DFT results

crystal; symmetry; system; expt.; method; volume [Å³ per atom]
NbVO5; Cm; -3.6% biaxial strain in the (001) plane; -; DFT-PBEsol; 12.6
orthorhombic La2YAl3O9; Cmmm, no. 65; +1.2% isotropic strain within the (001) plane; -; SevenNet-0 (machine-learned potential); 11.0
cubic K; Im-3m, no. 229; -; volume = 71.77 Å³/atom (66 K, diffraction); DFT (r2SCAN); 76.3
monoclinic TiO; -; -; volume = 10.80 Å³/atom (diffraction); WC; 10.5
L12 AlNi3; -; -; -; DFT-PBEsol; 10.9
tetragonal SrCaTi2O6; I-42m, no. 121; -1.6% isotropic strain within the (001) plane; -; rigid-ion Morse (force field); 11.5
Ir; -; -; volume = 14.15 Å³/atom (diffraction); DFT-PBE; 14.5
WMoRu6; P-6m2; +2% biaxial strain in the (0001) plane; -; PET-OMat-S (machine-learned potential); 14.7
willemite-II Si3N4; -; -0.5% isotropic strain within the (001) plane; unstrained Si3N4 (P63/m): volume = 10.39 Å³/atom (150 K, diffraction); MACE-MPA-0 (machine-learned potential); 9.7
Pb2NbTiO6; P4/mmm; -; -; DFT (LDA); 12.4
tetragonal Ag3Al4; I4/mmm, no. 139; -; -; PET-OMAD-S (machine-learned potential); 16.3
ferroelectric LiNbO3; R3c, no. 161; +0.8% [11-20] uniaxial strain; unstrained LiNbO3 (R3c): volume = 10.62 Å³/atom (300 K, diffraction); SevenNet-0 (machine-learned potential); 11.2
tetragonal Ta4NbC5; I4/mmm, no. 139; under 2 GPa pressure; -; DFT-PBE; 11.1
TaNb3As2Bi2; Cm; -1.5% biaxial strain in the (010) plane; -; DFT-PBEsol; 19.4
chalcopyrite AgGaS2; I-42d, no. 122; -; volume = 21.30 Å³/atom (diffraction); DFT (r2SCAN); 21.5
cubic Cs2AuInBr6; Fm-3m, no. 225; -; -; DFT-PBE; 34.9
CaAl2Si2-type BaCd2As2; -; -; -; PBE+D4; 27.7
Pd; -; under 6 GPa pressure; Pd (Fm-3m) at ambient pressure: volume = 14.75 Å³/atom (diffraction); DFT-PBEsol; 14.2
orthorhombic Cr2MoO9; Cmmm, no. 65; under 5 GPa pressure; -; MACE-MPA-0 (machine-learned potential); 13.7
orthorhombic GeSi7; Cmm2, no. 35; under 4.5 GPa pressure; -; GFN1-xTB (tight binding); 22.2
rhombohedral InBi3Te3; R3m, no. 160; +1% isotropic strain within the (0001) plane; -; GFN1-xTB (tight binding); 30.6
rock salt BaSe; Fm-3m, no. 225; -; volume = 35.94 Å³/atom (diffraction); AM05; 35.7
cubic MnAl; Pm-3m, no. 221; -; -; DFT-PBEsol; 12.4
alpha-GeTe; -; -; GeTe (Fm-3m): volume = 27.27 Å³/atom (diffraction); PET-OMat-S (machine-learned potential); 28.3
cubic MoC; -; -; -; optB86b-vdW; 10.3
tetragonal Ag2ZnPbS4; I-42m, no. 121; -1.2% isotropic strain within the (100) plane; -; DFT-PBE; 24.2
trigonal Sc3C2F; P-3m1, no. 164; -; -; WC; 12.8
orthorhombic CdHg3STe3; Pmm2, no. 25; -; -; DFT-PBE; 34.1
orthorhombic Au3Cu4; Imm2, no. 44; -2% isotropic strain within the (001) plane; -; DFT-PBEsol; 13.7
4H-SiC; P63mc; +2.4% uniaxial strain along [1-100]; unstrained SiC (51-layer polytype, R3m): volume = 10.34 Å³/atom (diffraction); DFT-PBEsol; 10.5
B2 AuZn; -; -; volume = 16.23 Å³/atom (diffraction); DFT-PBE; 16.2
orthorhombic Mo3WSe8; Pmm2, no. 25; -; -; CHGNet 0.3.0+D3(BJ) (machine-learned potential); 19.8